Benchmark for BiBO3 (P21/c)

Volume. Measurements give 13.07 Å³/atom (diffraction). Calculations give 13.08 Å³/atom with r²SCANh, 12.84 Å³/atom with r²SCAN+rVV10, 13 Å³/atom with DFT-PBEsol, 12.82 Å³/atom with HSE06+D3, 13.39 Å³/atom with DFT-HSE06, 13.09 Å³/atom with MACE-MPA-0+D3(BJ) (machine-learned potential), 12.92 Å³/atom with r²SCAN+D3(BJ), 13.28 Å³/atom with PBE0 and 13.13 Å³/atom with DFT-r2SCAN.